- Gd2Ru2In (space group Immm): r²SCAN volume 21.7 Å³ per atom
- delafossite silver aluminum oxide (space group R-3m): r²SCAN volume 11.0 Å³ per atom; vs experiment: AgAlO2 (P63/mmc): volume 11.09 Å³/atom (diffraction)
- CaMnRh2O6 (space group P6_3/mcm): r2SCAN+U volume 12.9 Å³ per atom
- MnCoNiAs (space group P4/nmm): GGA-PBE volume 12.4 Å³ per atom
- VO (vanadium monoxide) (space group P6_3/mmc): r²SCAN volume 9.6 Å³ per atom; vs experiment: VO (Fm-3m): volume 8.57 Å³/atom (diffraction)
- Co2CrBr6 (space group Pnnm): r2SCAN+U+rVV10 volume 24.5 Å³ per atom
- KCu4As2 (space group R-3m): r²SCAN volume 17.8 Å³ per atom
- RbYW2O8 (space group P4/nnc): HSE06 volume 15.5 Å³ per atom